At the HSE level, In2ZnHfN4 (Pm) shows a computed bandgap of 1.64 eV.

At the r²SCAN level, MgMn2P2 (P-3m1) (remark: doubtful) shows a lowest zone-center optical phonon frequency (negative if imaginary) of 122.5 cm-1.

At the r2SCAN-L level, inverse Heusler Fe2NiGa shows a density of states within about 0.2 eV of the Fermi energy of 0.463 states/eV per atom, a mean Fermi velocity ⟨vF⟩ of 4.316 10⁵ m/s, a spin polarization near EF of -7.55 % and a maximum site-projected spin moment of 2.678 Bohr magnetons.

At the r²SCAN level, Ti2AuC (R-3m) shows a formation energy of -0.77 eV atom⁻¹.

According to mBEEF, Ti2CSi MAX phase (+0.5% (0001) biaxial strain) has a volume per atom of 12.8 Å³/atom.

Experiment gives unstrained GaAs (F-43m) a volume of 22.59 Å³/atom (diffraction). According to GGA-PBEsol, 2H-gallium arsenide (+3% (11-20) biaxial strain) has a volume per atom of 24.0 Å³/atom.

According to HSE, rock-salt InP (Fm-3m) (-0.5% biaxial strain in the (110) plane) has a density of states within about 0.2 eV of the Fermi energy of 0.442 states/eV per atom, a mean Fermi velocity ⟨vF⟩ of 7.690 10⁵ m/s, a strain-induced change in total energy of 0.305 meV per atom and an avg. in-plane stress (+ = tension) of -0.620 GPa.

At the HSE06+D3(BJ) level, In2SiGeS6 (Cm) shows a formation energy of -0.66 eV atom⁻¹.